According to mBJ, HfZrO4 (P4/mmm) (remark: doubtful) has a directionally averaged hole effective mass (harmonic mean) of 0.758 m_0.

At the PBE level, Ti₅C₂N₃ (I4/mmm) (+3% [001] uniaxial strain) shows a computed band gap of 0.00 eV.

According to optB86b-vdW, an isolated sheet of NbTaPdS₆ (strained +2% along both in-plane axes) has a mean density of states in a window of roughly ±0.2 eV centred on EF of 0.151 states/eV per atom.

At the PBEsol level, cassiterite (SnO₂) ((110) in-plane biaxial strain of +2%) shows a softest optical mode frequency at q = 0 (negative if unstable) of 122.7 cm-1.

According to GFN1-xTB (tight binding), PbSi₅N₈ (R3̄m) has a compression modulus of 210 GPa.

According to r2SCAN, Bi₂MnSe₄ (C2/m) has a net magnetization of 0.71 μB/atom.

At the HSE06 level, TiSiO₄ (P2) shows a computed band gap of 5.79 eV.

At the PBE level, AgNbZrLi (Pmm2) shows a longest center-to-vertex distance in the Li coordination polyhedron of 3.240 Å.

At the MACE-MPA-0 (machine-learned potential) level, Al₂ScGaO₆ (R3) (+1.6% biaxial strain parallel to (112̄0), zero out-of-plane strain) shows a ΔE vs. the undeformed cell of 6.707 meV atom⁻¹ and a mean in-plane normal stress in the tension-positive convention of 6.584 GPa.

According to PBE, Ba3Ca3InBiO2 (P-4m2) (remark: doubtful) has a mean density of states in a window of roughly ±0.2 eV centred on EF of 0.230 states/eV per atom.

At the PBE level, an isolated sheet of WTe₂ shows an ionisation energy of 4.70 eV.

At the PBEsol level, MoW (Pmm2) shows a mean atomic volume of 15.5 Å³ per atom.

Measurements on Mn2CaSb2 (trigonal CaAl2Si2-type, P-3m1) at ambient pressure find an ordered moment of 2.8 μB (for Mn, neutron diffraction). According to r2SCAN, Mn₂CaSb₂ (P3̄m1) (at 2 GPa) has a maximum spin magnetic moment on a single atom of 4.189 Bohr magnetons.

In the lab, AlSb (F-43m) shows a shear modulus of 32.5 GPa (isotropic average) and a Young's modulus of 83 GPa (polycrystal, 298 K). According to LDA, wurtzite AlSb has an isotropic shear modulus μ (Hill approximation) of 31.45 GPa, a modulus of elasticity (Hill average) of 79.58 GPa, a C11 of 102.9 GPa, a C12 of 37.70 GPa and a C13 of 26.97 GPa.

At the HSE06@PBE level, Cd₂SeSO₈ (Pm) ((001) in-plane biaxial strain of +1%) shows a computed direct band gap of 4.235 eV.

According to vdW-DF-cx, Al₅Rh₂Ru₃ (P4/mmm) ((100) in-plane biaxial strain of +2%) (remark: doubtful: the k-mesh, or the interpolation on it, may be too coarse) has a Fermi-level density of states of 0.555 states/eV per atom.